Task: estimate the PBE+D3(BJ) result for ordered GaSe0.5S0.5 (P3m1).
Answer: calculated minimum direct band gap 1.117 eV

Q: What does GGA-PBEsol give for ordered Si0.5Ge1.5N2O (P1) (remark: doubtful)?
A: The direction-averaged hole mass m_h (harmonic mean) is 2.545 m_0.

Task: estimate the GGA-PBE result for vacancy-ordered double perovskite Cs2PtBr6(110) surface (Fm-3m) (film thickness 3.9 Å).
Answer: surface formation energy 0.10 J m⁻²

Task: estimate the GGA-PBEsol result for the (100) surface of NiCuAl intermetallic (Imm2) (film thickness 6.9 Å).
Answer: work function φ 4.41 eV

Q: What does PET-OMat-S (machine-learned potential) give for In replacing Al in Nb2AlC MAX phase (P6_3/mmc) (substitution level 1/8)?
A: The substitution energy E_sub is 0.50 eV.

Measurements on WS2 (P63/mmc) find a smallest direct gap of 1.97 eV (roughly, as the A exciton's energy, at an unstated temperature, by spectroscopic ellipsometry, on exfoliated multilayer flakes).
Q: What does LDA give for a sheet of 2H-WS2 (P63/mmc) (1 layer)?
A: The calculated minimum direct band gap is 1.870 eV.

Task: estimate the LDA result for the (010) surface of Li3Zn2SbO6 (C2/m) (4.5 Å film).
Answer: calculated band gap E_g 2.31 eV

Q: What does GGA-PBEsol give for a neutral Al-site vacancy in ordered YSc0.5Al0.5N2 (R3m) (relative to the pure elements, supercell of 32 atoms) (remark: doubtful)?
A: The defect formation energy is 7.53 eV.